First-principles data

According to HSE06 hybrid DFT, CsCl-type YAl has a calculated bandgap energy of 0.00 eV.
Experimentally, Pr2O2Te (I4/mmm) has a band gap of 2.6 eV (powder, diffuse reflectance). According to HSE06 hybrid DFT, Pr2O2Te (space group I4/mmm) (remark: doubtful) has a calculated bandgap energy of 2.64 eV.
According to HSE06 hybrid DFT, the Ta2Ru5As (1 0 0) surface (space group Pbam) (film thickness 10.8 Å) has a calculated bandgap energy of 0.00 eV.
According to HSE12s, the WPt2Ge3 (0 1 0) surface (space group Pmc2_1) (film thickness 9.3 Å) has a calculated bandgap energy of 0.00 eV.
When bulk HfO2 (amorphous) is measured, the band gap is 5.7 eV (electron energy loss spectroscopy). At the r2SCAN meta-GGA level, the anatase HfO2 (1 1 0) surface (film thickness 4.2 Å) shows a calculated bandgap energy of 3.41 eV.
At the DFT-LDA level, Ta5NbS8 (space group Pm) shows a calculated bandgap energy of 0.00 eV.
At the HSE12s level, Nb3Al2 (space group P4/mbm) shows a calculated bandgap energy of 0.00 eV.
At the HSE03 level, the Y2Au2Sn (1 0 1) surface (space group P4_2/mnm) (film thickness 10.7 Å) shows a calculated bandgap energy of 0.00 eV.
At the HISS level, Cu5Al4 (space group I4/mmm) shows a calculated bandgap energy of 0.00 eV.
According to PBEsol+DMFT, VCo3Ni4 (space group I4/mmm) has a calculated bandgap energy of 0.00 eV.
At the HSE06 hybrid DFT level, the K2Li2SnTe4 (1 1 0) surface (space group Fmm2) (film thickness 13.0 Å) shows a calculated bandgap energy of 2.03 eV.
At the B3PW91 level, Rb6TeSF2 (space group Fm-3m) shows a calculated bandgap energy of 3.26 eV.